Simulation summary

hybrid DFT (HSE06) gives Cu4Al3 in R3, No. 146 a calculated E_gap of 0.00 eV. Experiment gives Cu4Al3 (monoclinic) a band gap of 0 eV (metallic, no gap).
hybrid DFT (HSE06) predicts that In3Al2GaN5Sb in Cm, No. 8 (in the In3Al2GaN5As lattice) has a calculated E_gap of 0.00 eV.
DFT (PBEsol) predicts that langasite-type La3Ga5SnO14 (-2% (0001) biaxial strain) has a calculated E_gap of 3.47 eV. In experiments on unstrained La3Ga5SnO14 (langasite family, P321), the band gap is 4.6 eV.
CAM-B3LYP predicts that In7Te10 in R32, No. 155 (under 3 GPa) has a calculated E_gap of 4.24 eV.
HISS gives Nb3Fe8Zn in P3m1, No. 156 (remark: not the ground state) a calculated E_gap of 0.00 eV.
DFT (r2SCAN) gives CoNi4Si10 in C2/m (-2% uniaxial strain along [001]) a calculated E_gap of 0.00 eV.
DFT (PBEsol) gives ordered Sn0.5Si0.5P in I-42d, No. 122 a calculated E_gap of 0.00 eV.
HSEsol predicts that SnMoS2Se2 in P-3m1, No. 164 has a calculated E_gap of 0.00 eV.
M06-SX predicts that MgZrPdHg in F-43m, No. 216 has a calculated E_gap of 0.00 eV.
HSE06+D3(BJ) predicts that Hf2Sn3Se10 in C2/m, No. 12 (+1.5% (001) biaxial strain) has a calculated E_gap of 0.53 eV.
r²SCANh predicts that CClSb in I4mm, No. 107 (under 1.5 GPa) has a calculated E_gap of 2.42 eV.
rVV10 gives MnGeSe4 in C2/m, No. 12 a calculated E_gap of 0.00 eV.
GW (G₀W₀@r²SCAN) gives Pb2H2Cl4 in P21/c, No. 14 a calculated E_gap of 2.06 eV.
r²SCAN0 gives C2F6Se in P21/m, No. 11 (under 4.5 GPa) a calculated E_gap of 5.36 eV.
HSE06+D3 predicts that elemental nitrogen (N) in C2/m, No. 12 (under 2 GPa) has a calculated E_gap of 9.02 eV. When N2 (Pa-3) is measured, the optical gap is 8.5 eV (film, 6 K, VUV absorption).
r²SCAN+D3(BJ) gives C2H18CdN2O12S2 in P-1, No. 2 (+1.6% (001) biaxial strain) a calculated E_gap of 5.37 eV.
hybrid DFT (HSE06) predicts that TiNi5Cu2 in I4/mmm, No. 139 (biaxially strained by +1.6% in the (001) plane, cell otherwise fixed) has a calculated E_gap of 0.00 eV.
DFT (LDA) predicts that V3PbC in Cmcm, No. 63 (under 16 GPa) has a calculated E_gap of 0.00 eV.
HSE06+D3(BJ) gives VS2H in R3m, No. 160 (in the TaS2H lattice) a calculated E_gap of 0.95 eV.
vdW-DF-cx gives wurtzite mercuric sulfide a calculated E_gap of 0.00 eV. Experiment gives HgS (P3121) a band gap of 2.1 eV (red form).
MVS gives Sn5Pb3Si2 in Imm2, No. 44 a calculated E_gap of 0.00 eV.
SCAN predicts that CsKSe in P4/nmm, No. 129 has a calculated E_gap of 2.52 eV.
hybrid DFT (HSE06) gives barium titanium oxide (BaTiO3) in Amm2, No. 38 a calculated E_gap of 3.65 eV. As measured, BaTiO3 (tetragonal, P4mm) has a band gap of 3.2 eV.
hybrid DFT (HSE06) predicts that MgCd2HgS4 in I-42m, No. 121 (ε_[100] = -0.8%, uniaxial) has a calculated E_gap of 2.23 eV.